PdSb2 (space group No. 205) was studied in r2SCAN+rVV10, where its volume equals 23 Å³/atom. In the lab, it shows a volume of 22.45 Å³/atom (diffraction).